We ran DFT (PBEsol) on the fcc cobalt metal(001) surface (film thickness 13.9 Å) and found that its calculated Eg is 0.00 eV. In experiments on bulk Co (A1, Fm-3m), the band gap is 0 eV (metallic, no gap).

We ran LAK on Ag2Se (Cmcm) and found that its calculated Eg is 0.97 eV. In the lab, Ag2Se (P212121) shows a band gap of 0.15 eV.

When Mg2LaTaO6 (R-3, no. 148) is calculated with DFT (PBEsol), the elastic stiffness c33 is 267.1 GPa, the elastic stiffness c44 is 73.73 GPa, the Poisson's ratio from the Hill-averaged bulk and shear moduli is 0.285, the polycrystalline longitudinal sound velocity is 6.599 km s⁻¹, the vt (polycrystal) is 3.620 km s⁻¹ and the Debye temperature derived from elastic moduli is 514.1 K.

We ran DFT (PBEsol) on tin substituting for aluminum (Sn_Al) (site 1 of 2) in Ga3AlN4 (P3m1, no. 156) (x_Sn = 16.7%) and found that its calculated largest energy gap near the Fermi level is 1.677 eV and its calculated electronic gap between occupied and empty levels is 0.000 eV. Measurements on Ga3AlN4 (alloy, P63mc) find a band gap of 3.95 eV (film, 106 nm, 300 K, spectroscopic ellipsometry).

When chalcopyrite zinc tin antimonide is calculated with HSEsol, the calculated minimum direct band gap is 0.657 eV. Measurements on it find a band gap of 0.4 eV.

We ran DFT (PBEsol) on the ScInGa2O6(10-10) surface (P-3m1, no. 164) (film thickness 5.7 Å) and found that its average nearest-neighbour interatomic distance is 1.942 Å, its geometric slab thickness excluding atomic radii is 4.951 Å and its smallest interatomic separation is 1.801 Å.

We ran SevenNet-l3i5 (machine-learned potential) on the zirconium titanate(100) surface (C2/m, no. 12) (film thickness 10.4 Å) and found that its surface energy σ is 0.72 J m-2.

We ran DFT (PBE) on Ca4SbAsSe (P3m1, no. 156) and found that its calculated Eg is 1.17 eV.

We ran DFT (PBE) on a (001) slab of RhCo (film thickness ca. 8 Å, Miller–Bravais indices {10-11} in the underlying hexagonal lattice) and found that its electronic density of states near the Fermi level (within about 0.2 eV) is 1.421 states/eV per atom, its spin polarization near EF is -36.44 % and its largest single-site spin moment (m_max) is 1.904 μB.

We ran r2SCAN+rVV10 on bromine substituting for sulfur (Br_S) in 2H-tungsten(IV) sulfide (+2.4% equibiaxial strain parallel to (0001), Br doping level 25%) and found that its calculated largest energy gap near the Fermi level is 0.292 eV and its calculated electronic gap between occupied and empty levels is 0.000 eV. Measurements on undoped WS2 (2H, P63/mmc) find a band gap of 1.4 eV (bulk, indirect).

We ran DFT (PBE) on tantalum substituting for molybdenum (Ta_Mo) in WMoCuAl5 (P4/mmm, no. 123) (substituted fraction x = 1/4) and found that its substitution energy E_sub is 0.15 eV.

We ran HSE03 on Tl2AlInSe4 (I-42m, no. 121) and found that its calculated Eg is 0.88 eV.

We ran DFT (PBEsol) on GeSn2N4 (P21/m, no. 11) and found that its average volume per atom is 15.1 Å³/atom.

We ran DFT (PBE) on the La2ScAlO6(11-20) surface (R-3, no. 148) (film thickness 11.2 Å) and found that its ionization potential is 5.87 eV.

We ran HSEsol on a neutral Ga vacancy (site 2 of 5) in InGa5N6 (P3m1) (36-atom cell) and found that its calculated electronic gap between occupied and empty levels is 0.175 eV and its largest single-site spin moment (m_max) is 0.607 μB.

We ran DFT (PBE) on RuNiSi4 (P4/mmm, no. 123) and found that its lowest zone-center optical phonon frequency (negative if imaginary) is 121.8 cm-1.